DFT results

| compound | symmetry | theory | remark | result | expt. |
|---|---|---|---|---|---|
| monoclinic KMn₃O₆ | No. 15 | r²SCAN+U | - | density 3.51 g/cm³; energy above competing phases 8 meV/atom | - |
| tetragonal Zr₂Co₂In | No. 127 | r²SCAN+DMFT at 600 K with a fixed double counting, paramagnetic | - | paramagnet's gap by DMFT 0.0 eV; mass enhancement by DMFT 1.35; electronic heat capacity coefficient γ by DMFT, per formula unit 16.0 mJ/(mol K²); instantaneous local moment by DMFT 1.426 μB; lasting local moment by DMFT 0.30 μB | - |
| wurtzite lithium bromide | - | r²SCAN | - | volume 25 Å³/atom | LiBr (Fm-3m): volume = 20.81 Å³/atom (diffraction) |
| trigonal HfZr₂Se₆ | No. 164 | the RPA on formation and cohesion (on r²SCAN's orbitals) | from hcp Zr | formation energy by the RPA -1.49 eV per atom | - |
| hexagonal ScZnAl | No. 194 | r²SCAN | - | bulk modulus 87 GPa | - |
| tetragonal BaNi₈As₄ | No. 87 | r²SCAN | - | formation energy -0.5 eV/atom | - |
| rhombohedral ordered Mg₀.₅Hg₀.₅Te | No. 160 | the RPA on the volume (on r²SCAN's orbitals) | - | volume by the RPA 34.00 Å³ per atom | - |
| monoclinic CuC₆H₁₀O₄N₂·2H₂O | No. 4 | r²SCAN+rVV10 | - | bulk modulus 21 GPa | - |